compound; symmetry; case; theory; remark; computed energy band gap [eV]; measured
tetragonal Ti4MoRh3 intermetallic; P4/mmm; -; r²SCAN-L; -; 0.00; -
monoclinic Li2HgSiS3Se; Cc; -; mBJ; -; 2.41; -
naquite (FeSi); -; -; PBEsol+DMFT; -; 0.00; band gap = 0.04 eV (approximate value, correlation-induced gap)
half-Heusler TiPtGe; -; -; DD-r²SCANH; -; 1.42; -
monoclinic C10H8; P21/c; -; rVV10; -; 2.93; band gap = 5.5 eV (upper end of the quoted range of measured gaps)
VPd2; Immm; -2% biaxial strain in the (010) plane; HSE06 hybrid DFT; -; 0.00; -
rhombohedral Tl4MnSnF12 (thallium manganese tin fluoride); R-3m; -; r2SCAN meta-GGA; -; 2.81; -
tetragonal Nb3Mn2Ag intermetallic; P4/mmm; -; vdW-DF2; -; 0.00; -
orthorhombic YGe3 (yttrium germanide); Cmcm; +1% equibiaxial strain in (100); HSE12s; -; 0.00; -
cubic HfRhCoGa intermetallic; F-43m; [110]–[001] shear strain: +1.2%; r2SCAN meta-GGA; -; 0.00; -
rhombohedral Mn2Cl2BrI; R3m; -; evGW0@r²SCAN; -; 4.09; -
MgCdPbSnTe4; P2/m; -; HSE06 hybrid DFT; -; 0.00; -
monoclinic C25H23NS; C2; -; HSE06+D3(BJ); -; 2.62; -
orthorhombic BeZn4Se3Te2; Imm2; -; HSE06 hybrid DFT; -; 2.20; -
tetragonal BaAu2Al2 intermetallic; P4/nmm; external pressure of 0.5 GPa; DFT (PBEsol); -; 0.00; -
ScMnIr4; F-43m; -; r²SCAN+rVV10; not the ground state; 0.00; -